vdW-DF-cx predicts that a (100)-oriented surface of tetragonal BaTiNiAs2 (space group I-4m2) (6.0 Å film) has a workfunction of 3.28 eV. DFT-LDA gives a (11-20)-oriented surface of rhombohedral potassium hexafluoroiridate(V) (space group R-3m) (11.4 Å film) a workfunction of 6.94 eV. HSE06 hybrid DFT gives a (11-20)-oriented surface of rhombohedral V3Cr4 (space group R3m) (6.1 Å film) a workfunction of 4.91 eV. rev-vdW-DF2 predicts that a (110)-oriented surface of cubic Sc2RuNi (space group Fm-3m) (8.9 Å film) has a workfunction of 4.12 eV. HSE03 predicts that a (110)-cut slab of lanthanum antimonide (about 15 Å thick) (remark: doubtful) has a workfunction of 3.52 eV. rev-vdW-DF2 gives a (100)-oriented surface of tetragonal Mg2Ir2Si (space group P4/mbm) (9.1 Å film) a workfunction of 4.19 eV. r2SCAN meta-GGA gives a (001)-oriented surface of monoclinic Zr2IrP (space group P21/m) (7.1 Å film) a workfunction of 2.48 eV. DFT (PBEsol) predicts that a (101)-oriented surface of tetragonal FeSn4 (space group P4/mcc) (8.5 Å film) has a workfunction of 4.18 eV. HISS gives a (10-10)-oriented surface of hexagonal Sc2Co3Si (space group P63/mmc) (12.9 Å film) a workfunction of 3.74 eV. HSE06 hybrid DFT predicts that the (010) surface of NbMoAl6 (space group C2/m) (5.8 Å film) has a workfunction of 4.35 eV. optB88-vdW predicts that a (100)-oriented surface of tetragonal CaIr2In7 (space group I4/mmm) (9.1 Å film) has a workfunction of 4.24 eV. DFT (PBEsol) gives the (101) surface of Sc5Pd4Al (space group P4/mmm) (9.7 Å film) a workfunction of 3.81 eV. DFT-LDA gives a (010)-oriented surface of orthorhombic Ag2SiTe3 (space group Imm2) (6.5 Å film) a workfunction of 4.94 eV. HSE06 hybrid DFT gives a (001)-cut slab of LaAu (about 9 Å thick) (remark: doubtful: this k-mesh is coarse for a metal) a workfunction of 2.85 eV. DFT (PBEsol) gives the (100) surface of VO (space group P4/nmm) (4.2 Å film) a workfunction of 3.56 eV. r2SCAN meta-GGA predicts that a (110)-oriented surface of tetragonal Mn2Au3Al (space group P4mm) (4.8 Å film) has a workfunction of 4.59 eV. DFT (PBEsol) predicts that a (110)-oriented surface of orthorhombic iridium monosilicide (7.0 Å film) has a workfunction of 4.93 eV. When IrSi (Pnma) is measured, the work function is 5.08 eV (photoemission in UHV). DFT (PBEsol) gives a (10-10) film of CrIr5 (about 12 Å thick ({11-20} on the underlying hexagonal axes)) a workfunction of 5.15 eV. HISS gives a (110)-oriented surface of tetragonal Ti4RhAg (space group P4/mmm) (8.5 Å film) a workfunction of 4.08 eV. HSE12+SOC predicts that a (10-10)-oriented surface of trigonal Hf2VN3 (space group P-3m1) (8.1 Å film) (remark: doubtful) has a workfunction of 3.67 eV. r2SCAN meta-GGA predicts that a (001)-cut slab of TiIn (about 10 Å thick ({10-10} on the underlying hexagonal axes)) (remark: doubtful: the cells may be in different spin or electronic states, so their differences needn't come from the stated change) has a workfunction of 4.78 eV. HSE06 hybrid DFT predicts that a (010)-oriented surface of monoclinic Zr3MoC2N2 (space group Cm) (8.0 Å film) has a workfunction of 2.95 eV. DFT (PBEsol) predicts that a (001)-oriented surface of tetragonal RhGa4 (space group P-421c) (9.7 Å film) has a workfunction of 4.42 eV. optB88-vdW gives a (10-10)-oriented surface of rhombohedral Ti3W3Al2 (space group R32) (4.1 Å film) a workfunction of 4.05 eV.